{"compound": "ScTaO4", "space_group": "P-4m2", "method": "PW91", "volume [Å³/atom]": 10.8}
{"compound": "LaTiO3", "space_group": "P3m1", "experimental value": "LaTiO3 (Pm-3m): volume 12.05 Å³/atom (diffraction)", "method": "PBE", "volume [Å³/atom]": 13.5}
{"compound": "Pt6Au5Zn", "space_group": "P-6m2", "system": "+1.6% biaxial strain in the (10-10) plane", "method": "PBEsol", "volume [Å³/atom]": 16.0}
{"compound": "Li2AgCd", "space_group": "F-43m", "method": "PBEsol", "volume [Å³/atom]": 16.9}